DFT results

| crystal | space group | case | theory | remark | result | experiment |
|---|---|---|---|---|---|---|
| AsPb | C2/m | uniaxial [001] strain of -3% | r2SCAN-L | - | electronic DOS in a window of about ±0.4 eV centered on the Fermi energy 0.191 states/eV per atom | - |
| Li₄NpO₅ | I4/m | - | PBEsol | - | length of lattice vector a 6.648 Å; cell parameter along the c axis 4.391 Å; mass per unit volume 5.901 g/cm³; mean nearest-neighbour distance 2.021 Å | a = 6.7, c = 4.42 Å (298 K, powder neutron diffraction) |
| ZnCdTaN3 | Cm | - | PBEsol | - | median of the energy distribution of optical transitions 5.617 eV | - |
| Rb4NaAgLi2Te4 | I-42m | - | WC | - | formation energy per atom -0.99 eV per atom | - |
| AlFe₂GaH₁₂K₂ | C2 | - | HSE06 | - | theoretical band gap 3.53 eV | - |
| CdNa₆Sn₂ | C2/m | - | revTPSS | - | volume per atom 29.2 Å³/atom | - |
| CdSnTe₂ | R3m | - | r2SCAN | - | directional harmonic mean hole mass ⟨1/mh*⟩⁻¹ 0.400 m_e | - |
| cyclododecasulfur (S) | - | - | rev-vdW-DF2 | - | electron band mass 0.60 m_e | - |
| AlCoInRh | F4̄3m | - | MACE-MPA-0 (machine-learned potential) | - | lowest zone-center optical phonon frequency (negative if imaginary) 177.7 cm^-1 | - |
| KAgC2 | P42/mmc | - | LDA | doubtful: it relaxed to a cell whose proportions differ from the given one's by over 8% | directional harmonic mean hole mass ⟨1/mh*⟩⁻¹ 1.443 m_e | - |
| ScPt2Al | Fm-3m | - | BEEF-vdW | - | formation energy per atom -1.10 eV per atom | - |
| Br₂Cs₃ORb | Immm | - | LDA | - | formation energy per atom -1.71 eV per atom | - |